DFT results

With PET-OMAD-S (machine-learned potential), we obtain for Mg2SnSiN4 (I-4) a minimum optical phonon frequency ω_min at the Γ point (imaginary modes negative) of 217.9 1/cm.
With MVS, we obtain for isoferroplatinum (FePt3) (+1.6% biaxial strain in the (001) plane, other dimensions held) (remark: not the ground state) a N(E) within ~0.2 eV of EF of 0.596 states/eV per atom, a mean Fermi speed of 4.489 10⁵ m/s, a spin polarisation of the electronic states near the Fermi level of -53.95 % and a largest atomic spin magnetic moment of 3.547 μ_B. In the lab, unstrained FePt3 (Cu3Au type, Pm-3m) shows an ordered moment of 3.3 μB (for Fe, 0 K, saturation moment).
Calculations on TaTiCN (Pmn21) with DFT-PBEsol yield a ρ(300 K) of 26.9 uOhm cm.
Calculations on Fe3PdC (Pm-3m) with DFT-HSE06 yield a minimum optical phonon frequency ω_min at the Γ point (imaginary modes negative) of 129.4 1/cm.
With evGW@r²SCAN, we obtain for Sr5Se4Te (Immm) a calculated energy band gap of 3.61 eV.
With DFT-PBEsol, we obtain for KTlH2F4 (I422) (remark: without LO-TO splitting) a highest-frequency Γ mode without LO–TO splitting of 1524 1/cm.
With EAM (force field), we obtain for TaW2Ti (Imm2) a minimum optical phonon frequency ω_min at the Γ point (imaginary modes negative) of 103.5 1/cm.
With MACE-MPA-0 (machine-learned potential), we obtain for wurtzite CdS (P63mc) an average volume per atom of 26.3 A^3/atom. In the lab, it shows a volume of 25.12 Å³/atom (diffraction).
With DFT-PBEsol, we obtain for LaMn2AlGaC (P4mm) a N(E) within ~0.4 eV of EF of 0.597 states/eV per atom, a spin polarisation of the electronic states near the Fermi level of -19.64 %, a highest Gamma-point phonon wavenumber of the calculated cell of 633.4 1/cm, a largest atomic spin magnetic moment of 0.860 μ_B and an excess enthalpy over a mechanical mixture of P4/mmm LaMn2Al2C and P4/mmm LaMn2Ga2C of -1.053 meV/atom.
Calculations on CdNiC2O6 (R-3) (+2% biaxial strain in the (0001) plane, other dimensions held) with DFT (LDA) yield a largest atomic spin magnetic moment of 1.565 μ_B.
Calculations on Cu2InGaO4 (P2/m) with DFT-r2SCAN yield a formation energy of -1.41 eV atom⁻¹.
Calculations on Be2ZnSe3 (Cc) (+3.6% biaxial strain in the (001) plane) with rSCAN yield a calculated energy band gap of 2.92 eV.